Calculated properties

Task: estimate the GGA-PBE result for BaPbHfZrO6 [Pmmm] (+1.5% biaxial strain in the (001) plane).
Answer: computed E_gap 3.34 eV

Task: estimate the PBE+D3(BJ) result for ordered In2S1.5Se1.5 [P2/m] (+3% biaxial strain in the (001) plane).
Answer: computed E_gap 0.00 eV

Q: What does r²SCAN+rVV10 give for TiCoCuAl [P4mm]?
A: The computed E_gap is 0.00 eV.

Q: What does GGA-PBE give for MoAg [Cmmm] (-1% uniaxial strain along [001])?
A: The computed E_gap is 0.00 eV.

Task: estimate the GW (G0W0@PBE) result for TiO2 [P42/nmc].
Answer: computed E_gap 3.81 eV
Experiment gives TiO2 (phase not stated) a band gap of 3.03 eV (300 K).

Q: What does GW (G0W0@PBE) give for zinc blende aluminium phosphide [F-43m]?
A: The computed E_gap is 2.36 eV.
Experiment gives AlP (F-43m) a band gap of 2.5 eV.

Task: estimate the vdW-DF-C09 result for 2H-tungsten diselenide (+2.4% biaxial strain in the (0001) plane, other dimensions held).
Answer: computed E_gap 0.91 eV
As measured, unstrained WSe2 (2H, P63/mmc) has a band gap of 1.2 eV (bulk, indirect).

Task: estimate the GGA-PBE result for zirconium orthosilicate (ZrSiO4) [P-421m].
Answer: computed E_gap 2.73 eV
When ZrSiO4 (phase not stated) is measured, the band gap is 6.5 eV.

Task: estimate the GW (G0W0@PBE) result for aluminum oxide (Al2O3) [R-3].
Answer: computed E_gap 8.62 eV
In experiments on Al2O3 (phase not stated), the band gap is 8.8 eV.

Q: What does LDA (VWN) give for GeBi4Te7 [P-3m1] (+2% biaxial strain in the (0001) plane)?
A: The computed E_gap is 0.26 eV.
Experimentally, unstrained GeBi4Te7 (layered, alternating Bi2Te3 quintuple and GeBi2Te4 septuple layers, PbBi4Te7 type, P-3m1) has a band gap of 0.17 eV (single crystal, 23 K, ARPES).

Q: What does GGA-PBEsol give for ZrSn3S8 [R-3m] (+1.5% biaxial strain in the (0001) plane)?
A: The computed E_gap is 0.55 eV.

Task: estimate the SCAN result for ordered AlP0.6Sb0.4 [R3m].
Answer: computed E_gap 0.58 eV

Task: estimate the mBJ result for ordered Ga0.5Al0.5Sb0.25P0.25As0.5 [Aem2] (-4.5% biaxial strain in the (010) plane).
Answer: computed E_gap 0.71 eV

Task: estimate the r²SCAN result for ordered Sc0.5In0.5N [Cm].
Answer: computed E_gap 1.91 eV

Task: estimate the GGA-PBE result for NbTi3O8 [Pmm2] (-2.4% biaxial strain in the (010) plane).
Answer: computed E_gap 0.00 eV

Q: What does SCAN give for Ca3Hf3Ge2C2 [P-4m2]?
A: The computed E_gap is 0.00 eV.